First-principles data

## TaMo15 [Pm-3m], +0.5% biaxial strain in the (001) plane
HSE12 results
average volume per atom: 15.6 Å3/atom

## C7H16F3NO3S [P-1], at 2 GPa
rVV10 results
average volume per atom: 8.3 Å3/atom
measured: C7H16F3NO3S (P-1) at ambient pressure: volume = 10.01 Å³/atom (173 K, diffraction)

## Ni2Co3Ge [P-3m1]
MACE-MPA-0 (machine-learned potential) results
average volume per atom: 11.3 Å3/atom

## HfTi2S6 [P-31m]
DFT-LDA results
average volume per atom: 18.5 Å3/atom

## Xe [Im-3m]
PET-MAD-S 1.6+D3(BJ) (machine-learned potential) results
average volume per atom: 60.9 Å3/atom

## LaLuCu2O4 [P-3m1]
SCAN results
average volume per atom: 16.2 Å3/atom

## LiF2H [R-3m], +4.5% biaxial strain in the (11-20) plane
rSCAN results
average volume per atom: 8.7 Å3/atom

## Pd10Au2SeS [I4/mmm]
GGA-PBEsol results
average volume per atom: 15.5 Å3/atom

## FePt2Pd [Pmmm]
MS-B86bl results
average volume per atom: 14.3 Å3/atom

## ReRu2Sb [I4/mmm]
HSE results
average volume per atom: 15.2 Å3/atom

## Cd2ZnSe3 [P3m1]
r²SCAN results
average volume per atom: 26.6 Å3/atom

## Sc3NiZn2 [P4/mmm]
GGA-PBEsol results
average volume per atom: 17.0 Å3/atom

## TiNi4Au [F-43m], at 10 GPa
r²SCAN results
average volume per atom: 11.7 Å3/atom

## Mn2Pt10AsP [I4/mmm], spins alternating (101) planes
HISS results
average volume per atom: 15.3 Å3/atom

## CoPd2Ni6 [C2/m]
GGA-PBEsol results
average volume per atom: 11.4 Å3/atom

## Ta6FeP2 [P-62m]
r2SCAN+SOC results
average volume per atom: 15.6 Å3/atom

## ordered Ge0.875Si0.125 [Cm], +0.75% uniaxial strain along [100]
GFN1-xTB (tight binding) results
average volume per atom: 24.1 Å3/atom

## wurtzite GaP [P63mc], at 2 GPa
r²SCAN results
average volume per atom: 19.8 Å3/atom
measured: GaP (F-43m) at ambient pressure: volume = 20.24 Å³/atom (diffraction)

## Ni5CuGa4 [P4/mmm], -0.8% biaxial strain in the (001) plane
r²SCAN results
average volume per atom: 11.7 Å3/atom

## ordered Y2S0.5Te2.5 [C2/m]
r²SCAN results
average volume per atom: 33.2 Å3/atom

## β1-Ni3Si
MS2 results
average volume per atom: 10.3 Å3/atom

## BaCaNH [P6_3mc]
DFT-LDA results
average volume per atom: 18.1 Å3/atom

## YAgCd [C2/m]
SCAN+rVV10 results
average volume per atom: 22.3 Å3/atom

## Nb2C [P-3m1]
rev-vdW-DF2 results
average volume per atom: 14.0 Å3/atom